Computed values

| Formula | Space group | Case | Method | Remark | V/N [Å^3/atom] | observed |
|---|---|---|---|---|---|---|
| Sc3In2GaN6 | P3m1 | - | r2SCAN+D3(BJ) | - | 14.1 | - |
| TiS2 | I4_1/amd | - | GFN1-xTB (tight binding) | doubtful: it relaxed to a cell whose proportions differ from the given one's by over 8% | 19.9 | TiS2 (C2/m): volume = 39.12 Å³/atom (diffraction) |
| Mg4CuGa | I422 | (100) biaxial strain, ε = -1.5% | HSE03 | - | 19.3 | - |
| InTe | Fm-3m | - | MACE-MPA-0 (machine-learned potential) | - | 31.2 | volume = 29.22 Å³/atom (diffraction) |